DFT results

Heusler FeCo₂Ge (Fm3̄m, no. 225), +1.6% uniaxial strain along [111], other dimensions held by DFT-PBEsol → net magnetic moment μ 1.37 μ_B/atom; vs measured: unstrained FeCo2Ge (full-Heusler, Fm-3m): saturation moment per atom = 1.435 μB
InAlS2 (C2/c) by DFT-PBEsol → transverse sound velocity vt of the polycrystalline aggregate 1.741 km/s, Debye temperature derived from elastic moduli 202.7 K